DFT results

- YZnSn2 in P4/nmm: r²SCAN formation energy -0.49 eV per atom
- Ta3Nb2Pt in Cmmm: SG4 (remark: doubtful: it includes the strain energy of another functional's geometry) formation energy -0.26 eV per atom
- hexagonal Y-Hf-Cu compound Y2HfCu6 in #191: PET-OMat-S (machine-learned potential) formation energy -0.17 eV per atom
- orthorhombic CdSiO3 (cadmium metasilicate) in #51: r2SCAN+rVV10 formation energy -2.23 eV per atom; vs experiment: CdSiO3 (monoclinic, P21/c): formation enthalpy -1189 kJ/mol (298 K)
- half-Heusler BiPtTb: PET-OMat-S (machine-learned potential) formation energy -1.01 eV per atom
- orthorhombic rubidium aluminum sulfide (RbAlS2) in #71: r2SCAN+D3(BJ) (remark: doubtful: it includes the strain energy of another functional's geometry) formation energy -1.54 eV per atom
- Cu2HPTe4 in P1: SevenNet-0 (machine-learned potential) formation energy 0.04 eV per atom
- Cs3RbOBr2 in Immm: MACE-MPA-0 (machine-learned potential) formation energy -1.55 eV per atom
- rhombohedral La-Cu-Ag-In compound La4CuAg2In in #166: BEEF-vdW formation energy -0.31 eV per atom
- rhombohedral ordered In2S0.5Se1.5Te in #160: r2SCAN+D3(BJ) formation energy -0.55 eV per atom
- Pd2In in C2/m: optB86b-vdW (remark: doubtful: it includes the strain energy of another functional's geometry) formation energy -0.50 eV per atom; vs experiment: Pd2In (Pnma): formation enthalpy -181.2 kJ/mol (powder, 320 K, liquid-tin solution calorimetry)
- tetragonal copper cadmium gallium sulfide (CuCd2GaS4) in #121: PET-MAD-S 1.6+D3(BJ) (machine-learned potential) formation energy -0.79 eV per atom
- orthorhombic niobium tungsten selenide (NbW3Se8) in #25: r2SCAN+D3(BJ) formation energy -0.70 eV per atom
- rhombohedral Ta-Mo compound Ta4Mo3 in #160: TM (remark: doubtful: it includes the strain energy of another functional's geometry) formation energy -0.10 eV per atom
- tetragonal magnesium copper lead selenide (MgCu2PbSe4) in #82: PET-OMAD-S (machine-learned potential) formation energy -0.41 eV per atom
- hexagonal manganese gallium oxide (MnGaO3) in #194: SCAN+rVV10 (remark: doubtful: it includes the strain energy of another functional's geometry) formation energy -2.06 eV per atom